First-principles data

[GFN1-xTB (tight binding)] 10H-SiC [No. 156], +3.6% [1-100] uniaxial strain, lateral dimensions fixed: electron effective mass m* = 0.62 m_0; vs lab value: unstrained SiC (α, P63mc): electron mass = 0.6 m_e (averaged effective mass)
[r²SCAN+D3(BJ)] TiSn2S3Se3 [P3m1], -0.8% biaxial strain in the (0001) plane: E_strain = 1.543 meV atom⁻¹, direction-averaged in-plane stress σ_ip (positive for tension) = -1.215 GPa
[SCAN] ScNbO4 [No. 115]: directionally averaged hole effective mass (harmonic mean) = 1.290 m_0
[GGA-PBEsol] GaAs [No. 186], lattice parameters set to InAs values: G_H = 29.97 GPa, Young's modulus E in the Hill approximation = 62.52 GPa, elastic modulus C11 = 64.73 GPa, elastic modulus C12 = 3.84 GPa, elastic modulus C13 = -0.90 GPa, elastic modulus C33 = 71.71 GPa; vs lab value: unstrained GaAs (F-43m): shear modulus = 46.6 GPa, Young's modulus = 119 GPa (single crystal)
[r2SCAN meta-GGA] WMoO6 [No. 99], at 1.5 GPa: theoretical band gap = 0.35 eV
[HSE06@PBE] BaAl2HfO6 [No. 44]: theoretical smallest direct gap = 5.680 eV
[PBE0@PBE] RbSnBr3 [No. 221]: theoretical smallest direct gap = 1.600 eV
[GGA-PBE] CaB6 [No. 221], (110) plane strained biaxially by +0.8%: E_strain = 1.024 meV atom⁻¹, direction-averaged in-plane stress σ_ip (positive for tension) = 2.251 GPa